First-principles data

| compound | space group | experiment | theory | remark | formation energy [eV per atom] |
|---|---|---|---|---|---|
| Ag$_6$Ba$_2$In | P$\bar{3}$m1 | - | r²SCAN | - | -0.2 |
| HfTiPd2Ge4 | P4mm | - | HSE06 | - | -0.5 |
| MoNi$_3$ | Pm$\bar{3}$n | - | LDA | doubtful: it includes the strain energy of another functional's geometry | -0.1 |
| ordered W$_{0.5}$Mo$_{0.5}$O$_2$ | Amm2 | - | rev-vdW-DF2 | - | -2.1 |
| Co$_2$IrTi$_3$ | P$\bar{3}$m1 | - | SevenNet-l3i5 (machine-learned potential) | - | -0.6 |
| Fe$_2$O$_9$PbSr$_3$ | P$\bar{3}$m1 | - | PBEsol | - | -1.9 |
| Fe$_7$Mo | P$\bar{6}$m2 | - | AM05 | doubtful: it includes the strain energy of another functional's geometry | 0.0 |
| NiPd$_2$PtSi$_4$ | Amm2 | - | r²SCAN | - | -0.5 |
| Cs2Tl2NiPdSe4 | Pmm2 | - | r²SCAN+rVV10 | - | -0.7 |
| Ti$_5$W$_4$ | P$\bar{3}$m1 | - | r²SCAN | doubtful: it includes the strain energy of another functional's geometry | 0.1 |
| O$_8$SnSr$_4$W | P4/mmm | - | WC | doubtful: it includes the strain energy of another functional's geometry | -2.5 |
| lithium metaaluminate | Cm | LiAlO2 (P41212): formation enthalpy -1188 kJ/mol (298.15 K, isoperibol solution calorimetry) | MS1 | doubtful: it includes the strain energy of another functional's geometry | -2.8 |